Calculated properties

| Crystal | Symmetry | Case | Functional | Remark | Cell volume per atom [Å^3/atom] | measured |
|---|---|---|---|---|---|---|
| Zn2CaO3 | No. 156 | P = 12 GPa | PET-OMat-S (machine-learned potential) | - | 12.8 | - |
| FeIrScB2 | No. 119 | - | r2SCAN | - | 11.5 | - |
| TiMgF6 | No. 163 | uniaxial strain ε = +1.5% along [0001] | PBEsol | - | 12.6 | - |
| Cd3S2Te | Cm | - | HSE06 | - | 28.6 | - |
| HgZn3STe3 | R3m | - | PBEsol | - | 27.2 | - |
| ScInGaCoO6 | R3 | - | r2SCAN+rVV10 | - | 10.5 | - |
| Ga2SeTe2 | Imm2 | +0.75% uniaxial strain along [100] | HSE06 | - | 30.5 | - |
| TlC4O2F2 | No. 2 | - | HSE06 | doubtful: it relaxed to a cell whose proportions differ from the given one's by over 8% | 14.9 | volume 13.59 Å³/atom (293 K, diffraction) |